Computed values

We ran r²SCAN on MgCo3SiB [P-62m] (nonmagnetic calculation) and found that its ΔH_f is -0.30 eV per atom. We ran r²SCAN on CaSO4 [I222] and found that its ΔH_f is -2.37 eV per atom. Experiment gives CaSO4 (Cmcm) a formation enthalpy of -1434.5 kJ/mol (298 K, anhydrous). We ran HSE on ThTa2O7 [C2/m] and found that its calculated direct band gap is 4.27 eV. We ran r²SCAN on RbPdTlP2 [Cmcm] and found that its magnetization M is 0.00 μB/atom. When RbRu2P2 [I4/mmm] is calculated with r²SCAN, the magnetization M is 0.00 μB/atom. We ran r²SCAN on Rb2ZrS2Cl2 [I4/mmm] and found that its average volume per atom is 29.8 A^3/atom. When Lu3In3SnTe7 [R3] is calculated with r²SCAN, of the electrons alone, at long wavelengths, the n_max − n_min is 0.136 and the refraction index is 3.692. When LiLuZnF6 [P312] is calculated with r²SCAN, the static k value is 8.5. When MgTi2N3 [Immm] is calculated with r²SCAN, the r2SCAN square-wire resistivity ρ (w = 8 nm, T = 300 K) is 33.3 μΩ-cm. We ran phonons alone in PBEsol, at 300 K on ScRh2In [Fm-3m] and found that its electron mean free path at 300 K is 38.9 nm. When perovskite LaRhO3 is calculated with r²SCAN, the average volume per atom is 12.5 A^3/atom. Experimentally, it has a volume of 12.43 Å³/atom (294 K, diffraction). We ran r²SCAN on Li2Te [Pnma] and found that its reflectivity at 58.4 nm (TDDFT) is 1.6 %, its reflectivity at 30.4 nm (TDDFT) is 0.00 %, its TD-DFT optical penetration depth δ_p at λ = 58.4 nm is 71.5 nm, its TD-DFT optical penetration depth δ_p at λ = 30.4 nm is 230.6 nm and its absorption length ratio L_abs(30.4 nm)/L_abs(58.4 nm) is 3.2. We ran r²SCAN with independent particles and HSE06's gap, at 589 nm on TiOBr2 [Imm2] (gap: HSE06, wavelength: 589, thickness: 500) and found that its refractive index n at 589 nm (below the direct band gap) is 2.30 and its birefringence Δn at 589 nm for a photon energy below the direct gap is 0.221. When MgAg5Zn4 [C222_1] is calculated with r²SCAN, from the optical spectrum, the free-carrier plasma energy is 4.39 eV. We ran HSE on Cs2Ni3S4 [Fmmm] and found that its calculated band gap is 2.42 eV. We ran r²SCAN+rVV10 on AgPF6 [R-3] and found that its magnetization M is 0.00 μB/atom. We ran phonons at Γ and the response to a field (r²SCAN+D3) on CaAlTeBr3 [P3m1] (temperature: 300, carriers: holes, doping: 19) and found that its static dielectric constant ε_s (AMSET input) is 6.0 and its effective polar-optical-phonon (POP) energy is 26 meV. When Lu(OH)3 [P6_3/m] is calculated with r²SCAN, the ΔH_f is -2.07 eV per atom. We ran r²SCAN on Na2CeP2 [P-3m1] and found that its calculated direct band gap is 0.94 eV. When Ti5N4S [R-3m] is calculated with GGA-PBEsol, the bulk resistivity at room temperature is 60.6 μΩ-cm. When NbS2ICl [C2/m] is calculated with r²SCAN, the optical permittivity ε_opt is 6.05. We ran GGA-PBEsol on MgBe2N2 [P-3m1] and found that its constant-volume pressure rise per kelvin at 300 K from DFT-PBEsol is 4.58 MPa/K. We ran r²SCAN+D4 on BC6N [P222_1] and found that its minimum energy spacing between the highest and second-highest valence bands near the band edge is 0.02 eV, its m_h* along the lightest direction is 0.40 m0, its hole effective mass in the heaviest direction is 0.58 m0 and its separation ΔE between the top valence band and the next lower band at the hole band edge is 0.05 eV. When MgZnO2 [R-3m] is calculated with r²SCAN, averaged at 300 K, the mean hole effective mass m_h* is 2.16 m0. When Ba2Al2GeSi [P-6m2] is calculated with isotropic Eliashberg theory in PBEsol, the isotropic Migdal–Eliashberg critical temperature is 6.9 K. When NbOBr2 [P-1] is calculated with r²SCAN with spin-orbit coupling, the VBM spin splitting (r2SCAN) is 0.000 meV, the Rashba parameter at the VBM (r2SCAN) is 0.00 eV Å, the r2SCAN spin splitting at the conduction band minimum is 0.000 meV, the Rashba coupling strength α_R at the bottom of the conduction band in r2SCAN is 0.00 eV Å and the valence-band-edge valley splitting calculated with r²SCAN is 0.000 meV. When YRu2As2 [I4/mmm] is calculated with phonons alone in r²SCAN, at 300 K, the electron λ_mfp (300 K, r2SCAN) is 5.7 nm. When Ag2InAlTe4 [I-4] is calculated with r²SCAN+rVV10, the calculated band gap is 1.09 eV. We ran r²SCAN+rVV10 on AgGaGeTe4 [I-4] and found that its ΔH_f is -0.19 eV per atom. When BaMg2Se3 [Immm] is calculated with r²SCAN+rVV10, the magnetization M is 0.00 μB/atom. When Ca2OsH7 [Fmm2] is calculated with r²SCAN, the ΔH_f is -0.45 eV per atom. When Mg2ZrS4 [Cmmm] (gap: own, wavelength: 589, thickness: 500) is calculated with r²SCAN, the calculated Kane energy E_P of the lowest direct interband transition is 1.53 eV.